Simulation summary

## CaPbSn₂O₆ [P4/mmm, no. 123]
PBE results
K0: 147 GPa

## Al3PAs2 [Imm2]
PET-OMat-S (machine-learned potential) results
K0: 72 GPa

## Pb₃C₂Ge [Imm2, no. 44]
MACE-MPA-0 (machine-learned potential) results
K0: 60 GPa

## ordered Ta₀.₂₅Nb₀.₇₅Sb [Pmm2, no. 25]
MACE-MPA-0+D3(BJ) (machine-learned potential) results
K0: 168 GPa

## zinc-blende BP [F-43m, no. 216]
LDA results
K0: 173 GPa
lab value: bulk modulus = 173 GPa (zinc blende, elastic measurements)

## Ag₂CuAl [I-4m2, no. 119]
EAM (force field) results
K0: 123 GPa

## ordered Sn₀.₂₅Si₀.₇₅ [Fmm2, no. 42]
PBE results
K0: 64 GPa

## SrB₆ [Pm-3m, no. 221]
PBE results
K0: 147 GPa

## In2GaPSb2 [P3m1]
PBE results
K0: 45 GPa

## C15 ScAl₂
LDA results
K0: 98 GPa

## CsO₃Cl [R3m, no. 160], at the lattice parameters of RbO₃Cl
LDA results
K0: 50 GPa

## LaGdB₈C₄ [I4/mmm, no. 139]
PET-OMat-S (machine-learned potential) results
K0: 210 GPa

## rock-salt VC
PBEsol results
K0: 331 GPa

## Ru₂Ni₃Si₁₀ [I4/mmm, no. 139]
PET-OMat-S (machine-learned potential) results
K0: 159 GPa

## fcc Ag
PBEsol results
K0: 118 GPa
lab value: bulk modulus = 101 GPa (fcc, 298 K)

## SnSi₁₁ [R3, no. 146], at the lattice parameters of GeSi₁₁
GFN1-xTB (tight binding) results
K0: 92 GPa